DFT results

We ran PBE+D3 on a sheet of Ga₂AlLi₃S₆ [C2, no. 5] (2 layers) (remark: doubtful: it includes the strain energy of another functional's geometry) and found that its energy of cleavage is 0.33 J/m^2.

We ran PBE on the (010) surface of LiPbOI [C2/m] (6.1 Å film) and found that its E_vac − E_CBM is 2.81 eV.

We ran r2SCAN on a (101)-oriented surface of RhZr₂ [I4/mcm, no. 140] (4.2 Å film) and found that its mean nearest-neighbor separation is 2.553 Å, its film thickness (nucleus to nucleus) is 2.559 Å and its shortest interatomic distance is 2.487 Å.

Experiment gives bulk WS2 (P63/mmc) a smallest direct gap of 1.97 eV (spectroscopic ellipsometry). When a sheet of 2H-WS2 [P63/mmc] (2 layers) is calculated with HSE06@PBE, the calculated minimum direct band gap is 2.311 eV.

In experiments on W2C (phase not stated), the work function is 4.58 eV (Richardson value, A = 190 A/cm2K2, thermionic emission). We ran r2SCAN on a (001)-oriented surface of W₂C (tungsten hemicarbide) [Pbcn, no. 60] (10.4 Å film) and found that its work function φ is 3.96 eV.

We ran PBE on the (110) surface of zinc-blende GaAs [F-43m] (8.1 Å film) and found that its mean nearest-neighbor separation is 2.471 Å, its film thickness (nucleus to nucleus) is 6.615 Å and its shortest interatomic distance is 2.457 Å.

When SnPbSi4Ge6 [P1] is calculated with GFN1-xTB (tight binding), the atomic volume is 25.1 Å³/atom.

When neutral antisite Se on the S sublattice in W₂SSe₃ [P3m1, no. 156] (24-atom cell, from the pure elements) is calculated with PBE+D3(BJ), the formation energy is 0.54 eV.

We ran PBEsol on a (0001)-oriented surface of Ti₃Zr [P6₃/mmc, no. 194] (4.7 Å film) and found that its mean nearest-neighbor separation is 2.664 Å, its film thickness (nucleus to nucleus) is 3.030 Å and its shortest interatomic distance is 2.583 Å.

When Al substituting for Zn in CdZnSn2O6 [R3] (1 in 4) is calculated with PBE+D3 (remark: doubtful: it includes the strain energy of another functional's geometry), the substitution energy E_sub is -2.77 eV.

When a neutral Ga vacancy defect in Ga₂AlN₃ [Imm2, no. 44] (30-atom cell, from the pure elements) is calculated with SevenNet-0+D3(BJ) (machine-learned potential), the formation energy is 8.04 eV.

When an Ir dopant on a Co site (next to 3 Co, 5 Fe and 4 Mn) in Co₂Fe₂Mn [Imm2, no. 44] (1 in 14) is calculated with r2SCAN (remark: doubtful: it includes the strain energy of another functional's geometry), the substitution energy E_sub is -1.42 eV.

We ran PET-OMat-S (machine-learned potential) on Al₂In₃BP₃Sb₃ [P31m, no. 157] and found that its incompressibility is 58 GPa.

We ran rigid-ion Morse (force field) on a (100)-oriented surface of TiSiO₄ (titanium orthosilicate) [Pmn2₁, no. 31] (4.2 Å film) and found that its surface energy per unit area is 2.35 J/m^2.

When a sheet of WNbTe₄ [Pmn2₁, no. 31] (2 layers) is calculated with PBE, the density of electronic states g(E) within roughly 0.2 eV on either side of the Fermi level is 0.393 states/eV per atom.

When a sheet of ZrHfSeS₂O₃ is calculated with LDA (remark: doubtful: the cell and its end members may not have kept one structure), the mixing energy relative to isostructural HfZrSeS₅ and HfZrSeO₅ sheets is 167.7 meV atom⁻¹.